First-principles data

| Compound | Space group | Case | Functional | Remark | Result | experiment |
|---|---|---|---|---|---|---|
| orthorhombic barium silver telluride (BaAg$_2$Te$_2$) | Pnma | - | hybrid DFT (HSE06) | - | calculated widest gap near the Fermi level 1.457 eV; calculated gap between filled and empty levels 1.457 eV | - |
| monoclinic ordered In$_{0.375}$Ga$_{0.125}$Al$_{0.5}$As | Pm | - | hybrid DFT (HSE06) | - | calculated widest gap near the Fermi level 1.524 eV; calculated gap between filled and empty levels 1.524 eV | - |
| Cs$_2$AgFeCl$_6$ double perovskite | - | - | hybrid DFT (HSE06) | not the ground state | calculated widest gap near the Fermi level 1.888 eV; calculated gap between filled and empty levels 1.888 eV; largest spin moment on one atom 4.173 μB | band gap 1.6 eV (cubic double perovskite, UV-Vis diffuse reflectance), ordered moment 3.5 μB (for Fe, 1.5 K, neutron powder diffraction) |
| orthorhombic ordered Cd$_{0.75}$Hg$_{0.25}$Se | Pmn2$_1$ | - | DD-r2SCANH+SOC | - | calculated widest gap near the Fermi level 1.223 eV; calculated gap between filled and empty levels 1.223 eV | - |
| orthorhombic SnGe$_2$Si$_4$ | Imm2 | neutral Si on the Ge site (Si$_\text{Ge}$) (next to 2 Ge and 2 Sn), 28-atom host supercell | hybrid DFT (HSE06) | - | calculated widest gap near the Fermi level 0.643 eV; calculated gap between filled and empty levels 0.643 eV | - |
| triclinic Rb$_4$CuSi$_2$O$_7$ | P-1 | neutral Rb vacancy defect (v$_\text{Rb}$) (11-fold site), 28-atom host supercell | HLE16 | - | calculated widest gap near the Fermi level 4.089 eV; calculated gap between filled and empty levels 0.000 eV | - |
| tetragonal K$_2$MnCl$_4$Br$_2$ | I4/mmm | Re-on-Mn substitution (Re$_\text{Mn}$), substituted fraction x = 1/4 | hybrid DFT (HSE06) | doubtful | calculated widest gap near the Fermi level 1.063 eV | - |
| chalcopyrite MgSiP$_2$ | I-42d | Re-on-Si substitution (Re$_\text{Si}$), substituted fraction x = 1/8 | GW (G0W0 from r2SCAN) | doubtful | calculated widest gap near the Fermi level 0.897 eV | undoped MgSiP2 (chalcopyrite, I-42d): band gap 2.34 eV (UV-vis-NIR transmittance) |
| monoclinic ordered Hf$_{0.75}$Zr$_{0.25}$S$_{1.75}$Se$_{0.25}$ | Pm | neutral S vacancy defect (v$_\text{S}$) (site 4 of 7), 24-atom host supercell | HSE06+D3(BJ) | doubtful: a hybrid seldom loses a moment, so this one has probably kept a false state from its start | calculated widest gap near the Fermi level 1.161 eV; calculated gap between filled and empty levels 0.053 eV; net spin moment of the cell 0.000 μB; largest spin moment on one atom 0.046 μB | - |
| SnGe3Se3Te | R3m | Sb substituting for Sn, 1 in 4 | hybrid DFT (HSE06) | - | calculated widest gap near the Fermi level 0.386 eV; calculated gap between filled and empty levels 0.000 eV | - |
| enargite Cu$_3$AsS$_4$ | - | - | hybrid DFT (HSE06) | - | calculated widest gap near the Fermi level 1.032 eV | band gap 1.28 eV (powder, diffuse reflectance absorption edge) |
| stannite Cu2ZnSiTe4 | I-42m | V substituting for Si, 1 in 4 | DD-RSH-CAM | doubtful: the moment doesn't fit the electron count, so bands are partly filled on this k-mesh | calculated widest gap near the Fermi level 0.940 eV; calculated gap between filled and empty levels 0.000 eV; net spin moment of the cell 1.5 μB; largest spin moment on one atom 2.113 μB | undoped Cu2ZnSiTe4 (tetragonal, I-42m): band gap 1.47 eV |
| Zn6SeTe5 | Cm | - | LC-ωPBE | - | calculated widest gap near the Fermi level 6.622 eV; calculated gap between filled and empty levels 6.622 eV | - |
| orthorhombic sodium nickel oxide (Na$_2$NiO$_2$) | Cmc2$_1$ | Cr-on-Ni substitution (Cr$_\text{Ni}$), substituted fraction x = 1/6 | hybrid DFT (HSE06) | - | calculated widest gap near the Fermi level 2.730 eV; calculated gap between filled and empty levels 2.730 eV; net spin moment of the cell 4 μB; largest spin moment on one atom 3.498 μB | - |
| monoclinic strontium bismuth oxide (SrBi$_2$O$_4$) | C2/m | Mg-on-Bi substitution (Mg$_\text{Bi}$) (site 2 of 2), substituted fraction x = 1/8 | DD-r2SCANH | doubtful | calculated widest gap near the Fermi level 3.104 eV | - |
| pyrochlore Ca$_2$Nb$_2$O$_7$ | - | Sc-on-Nb substitution (Sc$_\text{Nb}$), substituted fraction x = 1/8 | DFT-PBEsol | - | calculated widest gap near the Fermi level 3.035 eV; calculated gap between filled and empty levels 0.000 eV | undoped Ca2Nb2O7 (phase not stated): band gap 4.3 eV (powder) |
| rhombohedral lanthanum yttrium scandium oxide (La$_2$YScO$_6$) | R3 | Ti-on-La substitution (Ti$_\text{La}$) (site 2 of 2), substituted fraction x = 1/6 | DFT-PBEsol | - | calculated widest gap near the Fermi level 2.807 eV; calculated gap between filled and empty levels 0.502 eV | - |
| Mg2Zn4S5Te | P3 | neutral Zn-on-Mg antisite (4-fold site), 36-atom cell | hybrid DFT (HSE06) | - | calculated widest gap near the Fermi level 3.287 eV; calculated gap between filled and empty levels 3.287 eV | - |
| InGa4AlP6 | Pmm2 | Si substituting for Ga (site 2 of 4), 1 in 8 | DFT (r2SCAN) | - | calculated widest gap near the Fermi level 1.345 eV; calculated gap between filled and empty levels 0.000 eV | - |
| ilmenite-type LiNbO$_3$ | R-3 | Na-on-Nb substitution (Na$_\text{Nb}$), substituted fraction x = 1/8 | r2SCAN+rVV10 | - | calculated widest gap near the Fermi level 2.625 eV; calculated gap between filled and empty levels 0.000 eV | undoped LiNbO3 (R3c): optical gap 3.8 eV (single crystal, approximate, absorption edge at 330 nm) |
| hexagonal InGaO$_3$ | P6$_3$/mmc | Ni-on-Ga substitution (Ni$_\text{Ga}$), substituted fraction x = 1/8 | AM05+U | doubtful | calculated widest gap near the Fermi level 0.633 eV | undoped InGaO3 (β-Ga2O3 type, C2/m): band gap 3.3 eV (approximate) |
| 2H-ZnS | - | - | TPSSh | - | calculated widest gap near the Fermi level 3.064 eV; calculated gap between filled and empty levels 3.064 eV | band gap 3.91 eV (2H, 2 K, gap at Gamma) |
| orthorhombic CsI$_2$Br | Pnma | - | RS-DDH | - | calculated widest gap near the Fermi level 3.671 eV; calculated gap between filled and empty levels 3.671 eV | - |
| BaZrWN4 | P21/m | neutral N vacancy (site 2 of 3), 28-atom cell | DD-RSH-CAM | - | calculated widest gap near the Fermi level 1.072 eV; calculated gap between filled and empty levels 1.034 eV; net spin moment of the cell 1 μB; largest spin moment on one atom 0.126 μB | - |
| HfSnO4 | P-421m | Ga substituting for Sn, 1 in 4 | AM05 | - | calculated widest gap near the Fermi level 2.884 eV; calculated gap between filled and empty levels 0.000 eV | - |
| CdCN2 | R-3m | Ga substituting for Cd, 25% Ga | DFT (r2SCAN) | - | calculated widest gap near the Fermi level 1.108 eV; calculated gap between filled and empty levels 0.000 eV | - |
| palmierite-type Sr$_3$V$_2$O$_8$ | - | Nb-on-Sr substitution (Nb$_\text{Sr}$) (10-fold site), substituted fraction x = 1/6 | hybrid DFT (HSE06) | - | calculated widest gap near the Fermi level 2.217 eV; calculated gap between filled and empty levels 1.277 eV; net spin moment of the cell 3 μB; largest spin moment on one atom 1.584 μB | undoped Sr3V2O8 (R-3m): band gap 3.45 eV (powder, 295 K, UV-visible diffuse reflectance) |
| monoclinic strontium bismuth bromide (Sr$_4$BiBr$_5$) | C2/m | - | GW (G0W0 from r2SCAN) | - | calculated widest gap near the Fermi level 2.530 eV; calculated gap between filled and empty levels 2.530 eV | - |
| C-type Y$_2$O$_3$ | - | - | PBE0 | - | calculated widest gap near the Fermi level 6.372 eV; calculated gap between filled and empty levels 6.372 eV | band gap 5.6 eV (cubic) |
| monoclinic Ag$_2$HgBr$_2$I$_2$ | C2 | - | HISS | - | calculated widest gap near the Fermi level 2.756 eV; calculated gap between filled and empty levels 2.756 eV | - |
| LuVO4 | C2/c | Pd substituting for Lu, 1 in 4 | hybrid DFT (HSE06) | - | calculated widest gap near the Fermi level 1.898 eV; calculated gap between filled and empty levels 1.898 eV; net spin moment of the cell 1 μB; largest spin moment on one atom 0.607 μB | undoped LuVO4 (I41/amd): band gap 3.8 eV (single crystal) |
| trigonal Zn$_2$SiO$_4$ | P-3m1 | N-on-O substitution (N$_\text{O}$) (4-fold site), dopant: N, 12.5% | hybrid DFT (HSE06) | - | calculated widest gap near the Fermi level 3.234 eV; calculated gap between filled and empty levels 0.000 eV; net spin moment of the cell 1 μB; largest spin moment on one atom 0.471 μB | undoped Zn2SiO4 (willemite, R-3): band gap 5.4 eV |